{"formula": "(110)-oriented half-Heusler LiInSn surface", "case": "thickness t = 9.4 Å", "xc": "DFT-PBE", "remark": "doubtful: it includes the strain energy of another functional's geometry", "surface energy [J/m2]": 0.50}
{"formula": "KFeS2", "sg": "C2/c", "xc": "SCAN", "calculated widest gap near the Fermi level [eV]": 1.199, "calculated gap between filled and empty levels [eV]": 1.199, "observed": "band gap = 0.35 eV"}
{"formula": "face-centered cubic palladium", "xc": "DFT-PBE", "volume [Å³/atom]": 15.3, "observed": "volume = 14.71 Å³/atom (diffraction)"}
{"formula": "matlockite-type SrFBr", "xc": "DFT-PBE", "calculated smallest direct gap [eV]": 5.271}
{"formula": "rock-salt RbBr", "sg": "Fm-3m", "case": "(110) surface, 14.9 Å film", "xc": "DFT-PBE", "calculated band gap [eV]": 3.69, "observed": "bulk RbBr (rocksalt, Fm-3m): band gap = 7.4 eV"}
{"formula": "(110)-oriented orthorhombic HfGeTe₄ surface", "sg": "Cmc2₁, no. 36", "case": "thickness t = 11.5 Å", "xc": "DFT-PBE", "mean distance to the nearest neighbour [Å]": 2.742, "distance between the film's outermost nuclei [Å]": 11.56, "shortest distance between two atoms [Å]": 2.582}
{"formula": "IrO2", "case": "(100) film, about 11 Å thick, with Se for the outermost O", "xc": "DFT-PBEsol", "mean distance to the nearest neighbour [Å]": 2.010, "height between the outermost atoms [Å]": 12.06, "distance from a replaced site to the nearest atom of the rest of the film [Å]": 2.301}
{"formula": "tetragonal cadmium thioaluminate", "sg": "I4₁/amd, no. 141", "case": "indium incorporated on the aluminum sublattice (InAl), sublattice concentration 1/8", "xc": "PET-OMat-S+D3(BJ) (machine-learned potential)", "substitution energy [eV]": 1.39}
{"formula": "(11-20)-oriented NiAs-type lanthanum monoiodide surface", "case": "thickness t = 9.9 Å", "xc": "DFT-PBEsol", "remark": "doubtful: it includes the strain energy of another functional's geometry", "surface energy [J/m2]": 0.74}
{"formula": "cubic Hf₄C₃N", "sg": "Pm-3m, no. 221", "case": "tantalum incorporated on the hafnium sublattice (TaHf) (next to 6 C), sublattice concentration 1/16", "xc": "PET-OMat-S (machine-learned potential)", "substitution energy [eV]": 0.58}
{"formula": "(11-20)-oriented rhombohedral GaAlNAs surface", "sg": "R3m, no. 160", "case": "thickness t = 7.1 Å", "xc": "PW91", "ionization potential [eV]": 4.91}
{"formula": "calcium molybdate", "case": "(001)-oriented film, t ≈ 8 Å, outermost O atoms replaced with Se", "xc": "DFT-PBE", "electron affinity [eV]": 4.88}
{"formula": "HfMo2Si6", "sg": "C222", "case": "(001) surface, 19.5 Å film", "xc": "rev-vdW-DF2", "work function [eV]": 4.43}
{"formula": "PbSb2O6-type SrSb2O6", "sg": "P-31m", "case": "neutral Sr interstitial, 27-atom cell", "xc": "PBEsol+D3(BJ)", "calculated widest gap near the Fermi level [eV]": 1.765, "calculated gap between filled and empty levels [eV]": 1.185, "observed": "undoped SrSb2O6 (P-31m): band gap = 5.0 eV (powder, optical)"}
{"formula": "BaFe2P2O8", "sg": "P-1", "case": "(100) surface, 8.1 Å film", "xc": "vdW-DF-C09", "magnetic moment [μB/atom]": 0.62}
{"formula": "KLaFeTaO6", "sg": "P4mm", "xc": "DFT-PBEsol", "remark": "not the ground state", "lattice constant a [Å]": 3.920, "lattice constant c [Å]": 7.924}
{"formula": "rhombohedral ZnGePAs", "sg": "R3m, no. 160", "case": "neutral phosphorus monovacancy (VP), 28 atoms/cell", "xc": "DFT-PBE", "mean outward shift of the defect site's first shell of neighbours [Å]": -0.122, "largest shift of a host atom [Å]": 0.287}
{"formula": "Ga3AlN3P", "sg": "Cm", "case": "(010) surface, 8.3 Å film", "xc": "r2SCAN+rVV10", "electron affinity [eV]": 3.66}
{"formula": "trigonal BaGa₄Sn", "sg": "P3m1, no. 156", "xc": "rVV10", "calculated band gap [eV]": 0.00}
{"formula": "tantalum hemicarbide", "case": "(10-10)-oriented film, t ≈ 8 Å, outermost Ta atoms replaced with V", "xc": "DFT-PBE", "density of states within about 0.2 eV of the Fermi level [states/eV per atom]": 0.693, "spin polarisation near the Fermi level [%]": 20.65, "largest spin moment on one atom [μB]": 1.302}
{"formula": "monoclinic ordered Hf₀.₇₅Zr₀.₂₅S₂", "sg": "P2/m, no. 10", "case": "nanosheet, 1 ML", "xc": "PBE+D3(BJ)", "cleavage energy [J/m2]": 0.40}
{"formula": "Fe3Sn", "sg": "P63/mmc", "case": "(0001) surface, 8.5 Å film", "xc": "DFT-PBEsol", "density of states within about 0.2 eV of the Fermi level [states/eV per atom]": 0.747, "spin polarisation near the Fermi level [%]": -29.55, "largest spin moment on one atom [μB]": 2.368}
{"formula": "(100)-oriented tetragonal CoNi₂Si₆ surface", "sg": "I4/mmm, no. 139", "case": "thickness t = 3.8 Å", "xc": "DFT-PBE", "mean distance to the nearest neighbour [Å]": 2.276, "distance between the film's outermost nuclei [Å]": 2.833, "shortest distance between two atoms [Å]": 2.211}
{"formula": "(010)-oriented monoclinic In₂GaAl₂As₅ surface", "sg": "Cm, no. 8", "case": "thickness t = 6.3 Å", "xc": "DFT-PBE", "electron affinity [eV]": 4.66}